First-principles data

With PET-OMat-S (machine-learned potential), we obtain for VRu3 (space group I4/mmm) a volume of 14 Å³ per atom.
With AK13, we obtain for Y$_3$GaSe$_4$S$_2$ (space group P1) a calculated band gap of 2.6 eV.
Calculations on scheelite CaWO$_4$ (-3% uniaxial strain along [001]) with MACE-MPA-0 (machine-learned potential) yield a total energy per atom referenced to zero strain of 3.420 meV/atom and a uniaxial stress σ (positive in tension) of -2.763 GPa.
With WC, we obtain for In$_2$SnS (space group I$\bar{4}$2d) (+3% biaxial strain in the (001) plane) a volume of 32 Å³ per atom.
Calculations on Hf$_4$Si$_5$Ge$_3$ (space group Cm) with PBEsol yield a formation energy from the elements of -0.6 eV atom⁻¹.
Calculations on C$_2$H$_6$N$_4$Se$_2$ (space group P2$_1$/c) (+0.5% biaxial strain in the (001) plane) with r²SCAN+D3(BJ) yield an average electron effective mass of 3.42 m₀.
With optPBE-vdW, we obtain for NbPtGa (space group P-62m) (remark: doubtful: it includes the strain energy of another functional's geometry) a formation energy from the elements of -0.5 eV atom⁻¹.
Calculations on C16H24Cl2N2O4 (space group P-1) (-1% biaxial strain in the (001) plane) with r²SCAN+D3(BJ)-ATM yield a volume of 8 Å³ per atom. Experiment gives unstrained C16H24Cl2N2O4 (P-1) a volume of 8.71 Å³/atom (100 K, diffraction).
With HSE06, we obtain for MgZn$_5$Se$_2$Te$_4$ (space group P3m1) a volume of 28 Å³ per atom.
With PBEsol, we obtain for Mg$_5$Ir$_6$Al (space group Immm) a volume of 14 Å³ per atom.
Calculations on TiPt$_2$S$_3$Se$_3$ (space group P3m1) (-1.6% biaxial strain in the (0001) plane) with HSE06+D3 yield a calculated min. direct gap of 0.876 eV, a total energy per atom referenced to zero strain of 6.103 meV/atom and an average in-plane stress (tensile positive) of -3.117 GPa.
Calculations on O (space group P4$_1$2$_1$2) (at 2 GPa) with SCAN+rVV10 yield a largest single-site spin moment (m$_{max}$) of 0.836 μ_B.